When a neutral fluorine vacancy in perovskite KNiF₃ (simulation box of 40 atoms) is calculated with PBEsol+U (remark: doubtful: the moment doesn't fit the electron count, so bands are partly filled on this k-mesh), the total spin magnetic moment of the cell is 0.813 μB and the maximum atom-resolved spin moment is 1.814 μB.
We ran PW91 on the (11-20) surface of PdPtTe2 (space group R3m) (8.0 Å film) and found that its electron work function is 4.8 eV.
We ran GGA-PBEsol on a FeGeSi(010) slab (space group Ima2, No. 46) (11.4-Å-thick slab) and found that its total magnetic moment per atom is 0.3 Bohr magnetons per atom.
We ran PET-OMat-S (machine-learned potential) on the (100) surface of beta-Sn (space group I41/amd) (5.9 Å film) and found that its surface formation energy is 0.3 J/m². When Sn (I41/amd) is measured, the mean surface energy is 0.685 J/m² (in Sn vapour, wire stretching).
When Sb substituting for Ge (site 2 of 2) in Ge3Si5 (space group Pmm2) (under +1.5% of biaxial strain in the (001) plane, 1 in 12) is calculated with GGA-PBEsol, the substitutional energy is 0.8 eV.
We ran GGA-PBEsol on a hexagonal Li₃P(101̄0) slab (space group P6₃/mmc, No. 194) (10.9-Å-thick slab) and found that its mean distance to the closest neighbouring atom is 2.359 Å, its separation of the film's two opposite outermost atomic planes is 9.544 Å and its closest atom–atom distance is 2.241 Å.
We ran GGA-PBE on In2PSb (space group R3m) and found that its mean density of states in a window of roughly ±0.4 eV centred on E_F is 0.080 states/eV per atom.
When a film with its surfaces parallel to the (010) planes of ordered Hf₀.₅Ti₀.₅Si (about 10 Å thick, orientation given in the ordered crystal's axes, with tantalum in place of the outermost hafnium) is calculated with RPBE, the mean density of states in a window of roughly ±0.2 eV centred on E_F is 0.653 states/eV per atom, the spin polarisation in the vicinity of the Fermi level is -10.72 % and the maximum atom-resolved spin moment is 0.222 μB.
When NbWS₂Se₂ (space group Pm, No. 6) is calculated with MACE-MPA-0 (machine-learned potential) (remark: doubtful: it includes the strain energy of another functional's geometry), the ΔH_f is -0.8 eV per atom.
We ran vdW-DF on a D1a WNi₄(110) slab (12.0-Å-thick slab) and found that its mean density of states in a window of roughly ±0.2 eV centred on E_F is 0.958 states/eV per atom.
When ScZnInO4 (space group R3m) is calculated with GGA-PBE, the electron effective mass m* is 0.26 m_e.
When Br substituting for Se in a sheet of VSe2 (12.5% Br) is calculated with GGA-PBE, the mean density of states in a window of roughly ±0.4 eV centred on E_F is 0.551 states/eV per atom, the spin polarisation in the vicinity of the Fermi level is -13.52 %, the total spin magnetic moment of the cell is 3.012 μB and the maximum atom-resolved spin moment is 1.038 μB.
When a neutral lithium-on-indium antisite (next to 4 Ag, 3 In and 7 Li) in Li₂AgIn₂ (space group R3m, No. 160) (35 atoms per supercell, pure elements as reference) is calculated with GGA-PBE, the ΔE_f is -0.4 eV.
When a (110) film of WGeSi (about 14 Å thick, with Sn for the outermost Ge) is calculated with GGA-PBE, the electron work function is 4.4 eV.
When an atomically thin sheet of ordered As₂S₁.₅Se₁.₅ (space group Cm, No. 8) (layer count 2) is calculated with PBE+D4 (remark: doubtful), the hole eff. mass (directional harmonic avg.) is 0.410 m_e.
When the (100) surface of CoCuSi2 (space group Pmn21) (5.1 Å film) is calculated with GGA-PBE, the mean distance to the closest neighbouring atom is 2.251 Å, the separation of the film's two opposite outermost atomic planes is 3.468 Å and the closest atom–atom distance is 2.205 Å.
We ran HSE06@PBE on an atomically thin sheet of alpha-SnSe (space group Pnma, No. 62) (layer count 2) and found that its computed energy gap is 1.3 eV. As measured, SnSe (alpha phase, Pnma) has a band gap of 1.4 eV (few layers, film, 6 layers, 4.2 K, scanning tunneling spectroscopy).
When lead substituting for zirconium in Zr₂CSe (space group R3̄m, No. 166) (1 out of 14) is calculated with PET-OMAD-S (machine-learned potential), the substitutional energy is 4.7 eV.
When an atomically thin sheet of GeS is calculated with GGA-PBE, the lattice constant a is 3.672 Å, the lattice parameter b is 4.435 Å, the mean distance to the closest neighbouring atom is 2.417 Å, the height difference Δz between the highest and lowest atoms is 2.543 Å and the mean separation ⟨d⟩ between germanium and its 3 closest neighbors is 2.454 Å.
We ran LDA on YScAl₂N₄ (space group P1, No. 1) and found that its formation energy referenced to the C2/m phases of YSc₃N₄ and YAl₃N₄ is 59.65 meV atom⁻¹.
We ran MACE-MPA-0 (machine-learned potential) on a GaAlSbBi(112̄0) slab (space group R3m, No. 160) (9.0-Å-thick slab) and found that its surface formation energy is 0.4 J/m².
We ran PW91 on indium substituting for silicon (site 3 of 4) in HfZrTi₂Si₄ (space group Pm, No. 6) (x_In = 25%) and found that its mean density of states in a window of roughly ±0.4 eV centred on E_F is 0.512 states/eV per atom.
We ran GGA-PBE on Ge2STe (space group Pm) and found that its lattice constant a is 4.357 Å, its lattice parameter b is 4.006 Å, its cell parameter along the c axis is 6.000 Å and its angle β between the conventional lattice vectors a and c is 96.15 °.
We ran LDA on an Al₂AsN(010) slab (space group Cm, No. 8) (5.4-Å-thick slab) and found that its ionisation energy is 4.9 eV.